Calculated properties

Q: What does GGA-PBEsol give for the (100) facet of NbRuAl₂ in I4̄m2 (7.9 Å film)?
A: The nearest-neighbor distance averaged over all atoms is 2.582 angstrom, the vertical distance between the film's topmost and bottommost nuclei is 6.149 angstrom and the minimum nearest-neighbour distance is 2.516 angstrom.

Task: estimate the PBEsol+D3(BJ) result for neutral V_{Ga} (site 1 of 5) in ordered GaP₀.₆As₀.₄ in Cm (30-atom cell, from the pure elements) (remark: doubtful: it includes the strain energy of another functional's geometry).
Answer: ΔEf 2.90 eV

Q: What does LDA give for Rb2N2O3S3 in Pm (remark: doubtful: it includes the strain energy of another functional's geometry)?
A: The enthalpy of formation is -0.70 eV atom⁻¹.

Task: estimate the GGA-PBEsol result for GaAl₂As₃ in C2/m.
Answer: DOS within ~0.4 eV of EF 0.436 states/eV per atom

Task: estimate the PBE+D3(BJ) result for neutral V_{Al} (site 2 of 3) in GaAl₅As₆ in Pmm2 (24-atom cell, from the pure elements) (remark: doubtful: it includes the strain energy of another functional's geometry).
Answer: ΔEf 3.82 eV

Task: estimate the r²SCAN result for Ni substituting for Cd in LiPt6Cd in P4/mmm (1 in 4) (remark: doubtful).
Answer: total magnetization of the cell 1.166 μB and largest atomic spin magnetic moment 0.970 μB

Q: What does GGA-PBE give for Cu_{Co} in Fe₂CoNi in P4/mmm (12.5% Cu)?
A: The lattice parameter a is 2.923 angstrom, the c lattice constant is 5.414 angstrom, the average distance from the impurity site to the 14 nearest atoms is 2.640 angstrom and the volume change per atom is 0.299 %.

Task: estimate the GGA-PBE result for BaTeO₄ (barium tellurate) in I4₁/a.
Answer: average volume per atom 17.7 Å³/atom
Experimentally, BaTeO4 (P21/c) has a volume of 16.71 Å³/atom (295 K, diffraction).

Task: estimate the PBE+D3(BJ) result for a sheet of β-MgCl2 in P-3m1 (2 layers).
Answer: ionisation energy 8.19 eV

Task: estimate the HSEsol result for Br substituting for Se in a sheet of SnSe2 (7.14% Br) (remark: doubtful).
Answer: total magnetization of the cell 1 μB

Q: What does PBE+D3(BJ) give for N_{S} (site 2 of 3) in ordered MoS₁.₅Se₀.₅ in P3m1 (1 in 12)?
A: The energy of substitution is 1.88 eV.

Task: estimate the GGA-PBE result for Cs₄HFI₂ in Cmmm.
Answer: density 3.808 g/cm3, nearest-neighbor distance averaged over all atoms 3.236 angstrom, lattice parameter a 12.48 angstrom, lattice parameter b 13.02 angstrom, c lattice constant 4.323 angstrom and avg. distance from F to its 4 NNs 2.946 angstrom

Q: What does GGA-PBEsol give for Si_{As} in WZ aluminum arsenide (1 in 24)?
A: The lattice parameter a is 4.004 angstrom, the c lattice constant is 6.585 angstrom, the average distance from the impurity site to the 4 nearest atoms is 2.418 angstrom and the volume change per atom is 0.106 %.

Task: estimate the optB88-vdW result for the (0001) facet of D019 Ni₃Sn (10.6 Å film).
Answer: calculated bandgap energy 0.00 eV
As measured, bulk Ni3Sn (P63/mmc) has a band gap of 0 eV (a metal, no gap).

Q: What does LDA give for Ge₄SnSiN₈ in P1 (remark: doubtful: it includes the strain energy of another functional's geometry)?
A: The mixing energy relative to Ge₂SiN₄ and Ge₂SnN₄ in the Cc structure is 4.365 meV per atom.

Task: estimate the PBE+D3(BJ) result for VS₂ (vanadium disulfide) in P3̄m1.
Answer: average volume per atom 16.0 Å³/atom

Task: estimate the GGA-PBEsol result for the (100) facet of anti-Ruddlesden-Popper Ca₄P₂O (11.1 Å film).
Answer: ionisation energy 2.92 eV

Q: What does GGA-PBE give for the (001) facet of B20 ruthenium monosilicide (7.1 Å film)?
A: The surface energy γ is 2.13 J/m².

Task: estimate the RPBE result for a film with its surfaces parallel to the (010) planes of FeCoB₂ (about 8 Å thick (on the ordered crystal's own axes), with Mn for the outermost Fe).
Answer: DOS within ~0.2 eV of EF 0.680 states/eV per atom, degree of spin polarisation around EF -17.60 % and largest atomic spin magnetic moment 2.830 μB

Q: What does GGA-PBE give for neutral V_{Mo} in A15 Mo₃Ga in Pm3̄n (32-atom cell)?
A: The average outward displacement of the defect's nearest neighbors is -0.014 angstrom and the largest displacement of a host atom is 0.089 angstrom.

Q: What does GGA-PBE give for Cu substituting for Mg (site 7 of 7) in Mg14ZnGa in Amm2 (1 in 28) (remark: doubtful)?
A: The energy of substitution is 0.04 eV.

Q: What does r²SCAN give for GeSb₂Se₄ in R3m?
A: The hole effective mass (harmonic mean over directions) is 0.152 m₀.

Task: estimate the r2SCAN+D3(BJ)-ATM result for the (100) facet of La₃Sc in Imm2 (7.2 Å film).
Answer: DOS within ~0.2 eV of EF 1.514 states/eV per atom

Task: estimate the GGA-PBE result for the (112̄0) facet of Ni₃N (nickel nitride) in P6₃22 (6.9 Å film).
Answer: nearest-neighbor distance averaged over all atoms 1.845 angstrom, vertical distance between the film's topmost and bottommost nuclei 5.804 angstrom and minimum nearest-neighbour distance 1.789 angstrom

Task: estimate the SevenNet-l3i5 (machine-learned potential) result for Sc₄In₂Al₃GaN₁₀ in Cm.
Answer: average volume per atom 10.8 Å³/atom

Q: What does HSE06@PBE give for the (111) facet of fluorite calcium fluoride (12.7 Å film)?
A: The calculated bandgap energy is 8.67 eV.
As measured, bulk CaF2 (Fm-3m) has a band gap of 12.0 eV (approximate value).

Task: estimate the GGA-PBEsol result for rocksalt scandium phosphide.
Answer: DOS within ~0.2 eV of EF 0.132 states/eV per atom

Task: estimate the r2SCAN+D3(BJ) result for a 2D form of orthorhombic lead monoxide (2 layers).
Answer: cleaving energy 0.35 J/m²

Task: estimate the r2SCAN+rVV10 result for Pb₃S₂Se in Immm.
Answer: average volume per atom 27.1 Å³/atom

Task: estimate the GGA-PBEsol result for Pd2GeSi in P21.
Answer: lattice parameter a 4.963 angstrom, lattice parameter b 4.719 angstrom, c lattice constant 5.113 angstrom, density 8.750 g/cm3, nearest-neighbor distance averaged over all atoms 2.483 angstrom and β (conventional cell) 96.37 degrees

Task: estimate the HSE06@PBE result for the (100) facet of LiBGeO₄ in I4̄ (11.4 Å film).
Answer: calculated lowest direct bandgap 5.261 eV

Q: What does GGA-PBE give for N_{O} in LiCrO₂ (lithium chromium oxide) in C2/m (1 in 16)?
A: The lattice parameter a is 4.947 angstrom, the lattice parameter b is 2.936 angstrom, the c lattice constant is 5.131 angstrom, the average distance from the impurity site to the 6 nearest atoms is 2.051 angstrom and the volume change per atom is -0.054 %.